LDA gives cubic HfO2 (space group Fm-3m) a polycrystalline P-wave velocity of 6.386 km s⁻¹, a transverse acoustic velocity vT in polycrystalline form of 3.362 km s⁻¹ and a Debye temperature from elastic constants of 514.0 K. Experimentally, HfO2 (P21/c) has a Debye temperature of 484 K (polycrystal, from elastic constants, from sonic-resonance elastic moduli).
PET-OMat-S+D3(BJ) (machine-learned potential) predicts that Al4PAs3 (space group Amm2) (+0.75% biaxial strain in the (001) plane) has an atomic volume of 22.3 A^3/atom.
PBEsol predicts that SnZrTe3 (space group R3m) has an atomic volume of 36.5 A^3/atom.
r²SCAN predicts that AgCuPdSn (space group Pm) (-1.2% biaxial strain in the (100) plane) has a maximum distance from Cu to its first-shell neighbors of 3.092 Å and a strain perpendicular to the (100) plane of 1.554 %.
CHGNet 0.3.0 (machine-learned potential) gives CsCl-type ZrRu (remark: without LO-TO splitting) a highest-frequency Γ mode without LO–TO splitting of 44 cm-1.
LDA gives Fe6TeSe5 (space group R3) (remark: doubtful: the gap is so narrow that the bands may be crossed or inverted) a calculated minimum direct band gap of 0.175 eV.
PBEsol predicts that CsSnI2Br perovskite (space group P4/mmm) (remark: without LO-TO splitting) has a highest-frequency Γ mode without LO–TO splitting of 50 cm-1.
PBEsol+D3(BJ) gives a sheet of P2O3 an ionisation energy of 6.36 eV.
r²SCAN gives a sheet of PbI2 a harmonic mean of the directional hole effective masses of 1.217 m0 and an average in-plane Young's modulus Y2D of 14.90 N/m.
MACE-MPA-0 (machine-learned potential) gives BaMnSb2 (space group I4/mmm) (+1.2% biaxial strain in the (001) plane) (remark: not the ground state) an elastic strain energy of 1.603 meV atom⁻¹ and a mean biaxial stress (tension positive) of 0.688 GPa.
GW (G0W0@PBE) predicts that InAlN2 (space group P3m1) (-1.5% uniaxial strain along [0001]) has a calculated Eg of 1.55 eV. When Al0.5In0.5N (alloy, wurtzite, P63mc) is measured, the optical gap is 2.56 eV (film, sputtered on sapphire, degenerate n-type 10^20-10^21 cm-3, Burstein-Moss shifted).
PBE gives Cd5S4Se (space group R3m) (at 2 GPa) a lattice parameter along the a axis of 4.181 Å, a c lattice constant of 51.27 Å, a mass density of 4.937 g/cc, an average nearest-neighbour interatomic distance of 2.548 Å, a smallest first-neighbour distance of selenium of 2.616 Å and a maximum distance from Se to its first-shell neighbors of 2.646 Å.
PBEsol gives PbSi2N4 (space group P21/m) a calculated minimum direct band gap of 0.982 eV.
PBE gives HfPt6Si6 (space group P6/mmm) (at 10 GPa) (remark: doubtful) a N(E) within ~0.4 eV of EF of 0.434 states/eV per atom.
HSE06@PBE gives W2MoS3Se3 (space group Cm) (+1.5% biaxial strain in the (001) plane) a calculated Eg of 1.25 eV.
GFN1-xTB (tight binding) predicts that hexagonal-diamond Ge (space group P63/mmc) (at 1.5 GPa) (remark: without LO-TO splitting) has a highest-frequency Γ mode without LO–TO splitting of 240 cm-1. Measurements on Ge (4-layer polytype, P63/mmc) at ambient pressure find a highest zone-centre phonon of 299 cm⁻¹ (powder, Raman).